Formula  Symmetry  Case  Theory  Remark  Result  experimental value
ZrZnPbAl  Pmmm  -  GGA-PBEsol  -  density of states within about 0.2 eV of the Fermi level 0.458 states/eV per atom; shear modulus (Hill average) 35.74 GPa; Young's modulus (Hill average) 94.63 GPa; Poisson's ratio (Hill average) 0.324; longitudinal speed of sound in a polycrystal 4.034 km/s; transverse speed of sound in a polycrystal 2.060 km/s  -
Zr₂CuAsP  P3m1, no. 156  at 10 GPa  HSE  -  density of states within about 0.2 eV of the Fermi level 0.372 states/eV per atom  -
Fe₃C  R3̄c, no. 167  magnetic ordering: UUD  GGA-PBEsol  doubtful  density of states within about 0.2 eV of the Fermi level 1.185 states/eV per atom; energy relative to the parallel start 90.04 meV per Fe atom  -
VOCl  -  sheet, +1.2% biaxial strain in its plane  DFT-LDA  -  density of states within about 0.2 eV of the Fermi level 0.853 states/eV per atom; spin polarisation near the Fermi level 98.61 %; largest spin moment on one atom 1.853 μB; energy relative to the unstrained cell 2.114 meV/atom; mean in-plane stress, positive in tension 1.709 N/m  -
BaMgAg₂Al  I4̄m2, no. 119  +1% [110] uniaxial strain  r²SCAN  -  density of states within about 0.2 eV of the Fermi level 0.535 states/eV per atom; energy relative to the unstrained cell 0.194 meV/atom; uniaxial stress, positive in tension 0.271 GPa  -
La₂FeIr₄Sn₃  P4̄m2, no. 115  -  GGA-PBEsol  -  density of states within about 0.2 eV of the Fermi level 0.720 states/eV per atom; spin polarisation near the Fermi level -28.67 %; shear modulus (Hill average) 37.32 GPa; Young's modulus (Hill average) 102.9 GPa; elastic constant C11 181.6 GPa; elastic constant C12 109.0 GPa  -
WTiSiC₃  P3m1, no. 156  -  HSE  -  density of states within about 0.2 eV of the Fermi level 0.285 states/eV per atom  -
cubic Laves phase UAl₂  -  -  r²SCAN  -  density of states within about 0.2 eV of the Fermi level 1.384 states/eV per atom; spin polarisation near the Fermi level 57.95 %; largest spin moment on one atom 2.523 μB  -
Sc₂Ti₆N  Fm3̄m, no. 225  -3% [001] uniaxial strain  revTPSS  -  density of states within about 0.2 eV of the Fermi level 1.276 states/eV per atom  -
Ti₃Fe₄Ga  P4/mmm, no. 123  (001)-plane biaxial strain: +1.5%  AM05  doubtful  density of states within about 0.2 eV of the Fermi level 0.740 states/eV per atom  -
Mo₈Ir  I4/mmm, no. 139  lattice fixed to that of V₈Ir  GGA-PBEsol  -  density of states within about 0.2 eV of the Fermi level 0.882 states/eV per atom  -
Nb₄Mo₃Ni₂  P3̄m1, no. 164  -1.5% [11̄00] uniaxial strain  GGA-PBEsol  -  density of states within about 0.2 eV of the Fermi level 1.082 states/eV per atom; energy relative to the unstrained cell 1.793 meV/atom; uniaxial stress, positive in tension -2.620 GPa  -
Zr₅Te₄  I4/m, no. 87  (001)-plane biaxial strain: -4.5%  optB86b-vdW  -  density of states within about 0.2 eV of the Fermi level 0.595 states/eV per atom  -
La₂LiAuIn₄  Amm2, no. 38  -  HSEsol+SOC  -  density of states within about 0.2 eV of the Fermi level 0.423 states/eV per atom  -
L12 Pt₃In  -  -1.6% [110] uniaxial strain  r²SCAN  -  density of states within about 0.2 eV of the Fermi level 0.714 states/eV per atom; mean Fermi velocity 4.176 10⁵ m/s; energy relative to the unstrained cell 2.862 meV/atom; uniaxial stress, positive in tension -3.726 GPa  -
YAgO₃  R3̄c, no. 167  lattice fixed to that of YCuO₃  r²SCAN  doubtful  density of states within about 0.2 eV of the Fermi level 0.113 states/eV per atom  -
CoNi₄  I4/mmm, no. 139  lattice fixed to that of RhNi₄  r2SCAN+rVV10  -  density of states within about 0.2 eV of the Fermi level 1.132 states/eV per atom; spin polarisation near the Fermi level -75.16 %; largest spin moment on one atom 2.010 μB; orbital moment of the most magnetic element 0.098 μB  -
Ti₄InSiC₂  P6̄m2, no. 187  -  r2SCAN+SOC  -  density of states within about 0.2 eV of the Fermi level 0.391 states/eV per atom  -
Ni₂In  P3̄m1, no. 164  -  rSCAN  -  density of states within about 0.2 eV of the Fermi level 0.641 states/eV per atom  -
KLaP  Imm2, no. 44  at 6 GPa  r²SCAN  doubtful: the average over energy may be far from the value at the Fermi level itself, and can even change the other way  density of states within about 0.2 eV of the Fermi level 0.492 states/eV per atom  -
Hf₂InN  R3m, no. 160  -  vdW-DF2  -  density of states within about 0.2 eV of the Fermi level 0.418 states/eV per atom; mean Fermi velocity 4.282 10⁵ m/s  -
Ga₂B₃NP₄  R3m, no. 160  -  GGA-PBEsol  -  density of states within about 0.2 eV of the Fermi level 0.107 states/eV per atom  -
YZn₂Ga₆  P6/mmm, no. 191  -  GGA-PBEsol  -  density of states within about 0.2 eV of the Fermi level 0.429 states/eV per atom  -
Nb₂Se  P4/nmm, no. 129  (001)-plane biaxial strain: +2%  DFT-LDA  -  density of states within about 0.2 eV of the Fermi level 0.609 states/eV per atom  -
NbVRu3Pb2  R3m  on the lattice of NbVRu3Ge2  r²SCAN  -  density of states within about 0.2 eV of the Fermi level 0.054 states/eV per atom  -
C11b NbSi₂  I4/mmm, no. 139  -  GGA-PBEsol  -  density of states within about 0.2 eV of the Fermi level 0.312 states/eV per atom; mean Fermi velocity 6.777 10⁵ m/s; shear modulus (Hill average) 138.1 GPa; Young's modulus (Hill average) 330.6 GPa; energy relative to the P6422 structure 107.2 meV/atom; Poisson's ratio (Hill average) 0.197  NbSi2 (P6222): shear modulus 153.2 GPa (single crystal, resonant ultrasound spectroscopy), Young's modulus 362 GPa, Poisson's ratio 0.183 (single crystal, resonant ultrasound spectroscopy)
B20 MnGe  -  (111)-plane biaxial strain: +1%  GGA-PBEsol  -  density of states within about 0.2 eV of the Fermi level 0.638 states/eV per atom; spin polarisation near the Fermi level 6.69 %; largest spin moment on one atom 2.039 μB; energy relative to the unstrained cell 1.910 meV/atom; mean in-plane stress, positive in tension 2.627 GPa  unstrained MnGe (B20 cubic, P213): ordered moment 1.83 μB (for Mn, 10 K, neutron powder diffraction)
UAl3  Pm-3m  -  PBEsol+SOC  not the ground state  density of states within about 0.2 eV of the Fermi level 1.612 states/eV per atom; largest spin moment on one atom 1.465 μB; largest orbital moment on one atom, in size 1.544 μB  -
MoTe2F  R-3m  -  r²SCAN  doubtful: a missing or small moment may come from starting with too little spin, or none  density of states within about 0.2 eV of the Fermi level 0.560 states/eV per atom; mean Fermi velocity 3.917 10⁵ m/s  -
Ba₂CuO₃  Immm, no. 71  -  GAM  -  density of states within about 0.2 eV of the Fermi level 0.145 states/eV per atom  -
FeSiAl  I4mm, no. 107  -  DFT-LDA  -  density of states within about 0.2 eV of the Fermi level 0.574 states/eV per atom; mean Fermi velocity 2.330 10⁵ m/s; spin polarisation near the Fermi level -39.44 %; largest spin moment on one atom 0.719 μB; magnetocrystalline anisotropy (positive for an easy axis) -0.028 meV/atom; magnetocrystalline anisotropy per volume (positive for an easy axis) -0.379 MJ/m³  -
Ni₃Pt₂Ga  Cmmm, no. 65  lattice fixed to that of Ni₃Cu₂Ga  HLE17  -  density of states within about 0.2 eV of the Fermi level 0.792 states/eV per atom  -